- tetragonal Sr$_3$ZrTi$_2$O$_9$ [P4/mmm], (001)-plane biaxial strain: +2.4%: rigid-ion Morse (force field) volume 13.4 Å³ per atom
- tetragonal Ni$_9$Sn$_2$Sb [I4/mmm], +3% uniaxial strain parallel to [100]: PBE volume 13.1 Å³ per atom
- Mn3AlC [Pm-3m]: revPBE volume 11.3 Å³ per atom
- orthorhombic CuAl$_5$ [Pmmn]: PET-OMat-S (machine-learned potential) volume 15.7 Å³ per atom
- trigonal AgGaSe$_2$ [P3m1]: MACE-MPA-0 (machine-learned potential) volume 26.6 Å³ per atom [experiment: AgGaSe2 (I-42d): volume = 24.26 Å³/atom (diffraction)]
- Ni2Cu2Al [I4/mmm]: SevenNet-l3i5 (machine-learned potential) (remark: doubtful: it relaxed to a cell whose proportions differ from the given one's by over 8%) volume 11.7 Å³ per atom
- monoclinic MgTiO$_3$ [C2/m], (001)-plane biaxial strain: +2%: PBEsol volume 10.7 Å³ per atom [experiment: unstrained MgTiO3 (R-3): volume = 10.26 Å³/atom (diffraction)]
- rhombohedral CoF$_3$ [R$\bar{3}$c]: MACE-MPA-0 (machine-learned potential) volume 13.4 Å³ per atom [experiment: volume = 12.09 Å³/atom (diffraction)]
- cubic NiIn$_2$ [Fm$\bar{3}$m]: r2SCAN volume 19.6 Å³ per atom
- rhombohedral GeSc$_2$Se$_2$Te$_2$ [R$\bar{3}$m], 2 GPa: PBE+D3(BJ) volume 25.5 Å³ per atom
- orthorhombic Al$_8$P$_7$As [Pmm2], +2% uniaxial strain parallel to [010]: PBE volume 21.4 Å³ per atom
- monoclinic Ga$_3$Al$_3$NP$_5$ [Cm]: PBE volume 19.1 Å³ per atom